We ran LC-ωPBE on SnCdBr2I2 [C2/m] and found that its calculated Eg is 7.4 eV.
When SrZnSi [P63/mmc] is calculated with DFT (r2SCAN), the V/N is 24 Å3/atom.
When the (100) surface of PuIr2Si2 [P4/nmm] (8.2 Å film) is calculated with DFT (r2SCAN) (remark: not the ground state), the surface formation energy is 1.7 J/m2.
When W6Ag [R-3, no. 148] is calculated with DFT-PBEsol, the calculated Eg is 0.0 eV.
We ran DFT (r2SCAN) on La2PtGa(100) [P21/m, no. 11] (thickness t = 11.4 Å) and found that its surface formation energy is 0.9 J/m2.
We ran DFT (LDA) on MgCd2S2Se(100) [Imm2, no. 44] (thickness t = 4.1 Å) and found that its E_vac − E_VBM is 6.3 eV.
We ran DD-PBE0 on a neutral Al-on-Ga antisite in GaAl5Sb6 [Pmm2] (48-atom cell) and found that its calculated widest band gap in the vicinity of the Fermi level is 1.488 eV and its calculated energy of the lowest unoccupied state relative to the highest occupied state is 1.488 eV.
When Co3PdNi6 [P21/m, no. 11] is calculated with DFT (r2SCAN), the polycrystalline longitudinal sound velocity is 5.912 km s⁻¹, the polycrystalline transverse sound velocity is 3.039 km s⁻¹ and the ΘD (elastic) is 454.8 K.
When Ni8P(100) [I4/mmm, no. 139] (thickness t = 10.9 Å) is calculated with HSE12s, the calculated Eg is 0.0 eV.
We ran HISS on Sc6Au5Ga(010) [Cmmm, no. 65] (thickness t = 7.1 Å) and found that its calculated Eg is 0.0 eV.
We ran DFT-PBEsol on BaLaAl2Ge2 [P-3m1, no. 164] and found that its V/N is 25 Å3/atom.
When Bi4MoWO12 [C2, no. 5] is calculated with mTASK, the calculated Eg is 2.8 eV. In experiments on Bi4MoWO12 (alloy, Pca21), the band gap is 2.59 eV (diffuse reflectance).
When a B dopant on a C site in HgCoC4N4S4 [I-4, no. 82] (12.5% B doping) is calculated with hybrid DFT (HSE06) (remark: doubtful), the calculated widest band gap in the vicinity of the Fermi level is 1.563 eV.
We ran hybrid DFT (HSE06) on Zr6Ga2Al(10-10) [P-62m, no. 189] (thickness t = 19.5 Å) and found that its calculated Eg is 0.0 eV.
When a Pd dopant on an Au site (site 1 of 3) in PtAu3 [Pmm2, no. 25] (1 out of 24) is calculated with DFT (r2SCAN), the D(E) averaged from about 0.4 eV below to about 0.4 eV above EF is 0.421 states/eV per atom.
We ran PBEsol+DMFT on a P dopant on a S site (site 1 of 5) in W2V2S5Se3 [P3m1, no. 156] (20% P doping) and found that its long-time d-shell moment in the paramagnet (maximum over sites) is 0.536 Bohr magnetons and its max. instantaneous d moment is 1.849 Bohr magnetons.
We ran AM05 on PtAg2Hg2Cu3 [Pmmm, no. 47] (remark: doubtful: it includes the strain energy of another functional's geometry) and found that its formation enthalpy is 0.1 eV per atom.
When Co2Pt(110) [I4/mmm, no. 139] (thickness t = 5.6 Å) is calculated with DFT-PBEsol, the work function is 5.2 eV.
When CaPtGeSi2(100) [I4mm, no. 107] (thickness t = 8.5 Å) is calculated with DFT (r2SCAN), the work function is 4.3 eV.
We ran hybrid DFT (HSE06) on Mg3Ga2Al(010) [Ibam, no. 72] (thickness t = 7.1 Å) and found that its D(E) averaged from about 0.2 eV below to about 0.2 eV above EF is 0.379 states/eV per atom.
We ran DFT (r2SCAN) on a Zn dopant on a Nb site in InNbO4 [P2/c, no. 13] (1 out of 4) and found that its ΔE_sub is 11.1 eV.
When a neutral Co-on-Pd antisite in CoPdO3 [R-3] (40-atom cell) is calculated with DFT (r2SCAN), the average displacement of first-nearest-neighbor atoms away from the defect site is -0.045 angstrom and the maximum host-atom displacement Δr_max is 0.068 angstrom.
We ran DFT (r2SCAN) on a Zr dopant on a Sc site in MgScCrS4 [Imma, no. 74] (1 out of 4) (remark: doubtful: the moment doesn't fit the electron count, so bands are partly filled on this k-mesh) and found that its net magnetic moment of the simulation cell (spin only) is 12.78 Bohr magnetons and its highest spin moment of any atom is 3.062 Bohr magnetons.
We ran M06-2X on the neutral Se vacancy (site 2 of 3) in Sb6S2Se3Te4 [P1, no. 1] (30-site supercell) and found that its calculated widest band gap in the vicinity of the Fermi level is 2.137 eV and its calculated energy of the lowest unoccupied state relative to the highest occupied state is 2.137 eV.